Computed values

- 2H-barium cobaltate (P6₃/mmc): r2SCAN+U formation energy -1.96 eV atom⁻¹
- PtLi₂P (P6₃/mmc): DFT (r2SCAN) K0 77 GPa
- Tm₂CO (C2/c): DFT (r2SCAN) formation energy -2.07 eV atom⁻¹
- ordered YCuTe₀.₅Se₁.₅ (Cm): hybrid DFT (HSE06) computed Eg (direct) 1.82 eV, volumetric mass density 5.67 g cm⁻³
- KScO2 (R-3m): DFT (r2SCAN) magnetic moment per atom 0.00 μB per atom
- sodium monouranate (Pbam): DFT (r2SCAN) volume per atom 13.8 Å3/atom [measured: Na2UO4 (Pccn): volume = 14.49 Å³/atom (diffraction)]
- VCr₂O₆ (P4₂/mnm): DFT (r2SCAN) volumetric mass density 4.84 g cm⁻³, energy relative to competing phases 34 meV per atom, cohesive energy (E_coh) 5.55 eV atom⁻¹, density of states at the Fermi level 0.16 per eV per atom
- CrScNaF₆ (Pc): r2SCAN+U volume per atom 13.2 Å3/atom
- GeSi₂O₆ (I2₁2₁2₁): DFT (r2SCAN) formation energy -2.58 eV atom⁻¹
- LiAlV2O4 (P2/m): r2SCAN+U maximum on-site magnetic moment 2.18 μ_B
- NpCo2Ge2 (I4/mmm): DFT (r2SCAN) volume per atom 16.2 Å3/atom
- PrNiTeO6 (P21/c): DFT (r2SCAN) volume per atom 12.8 Å3/atom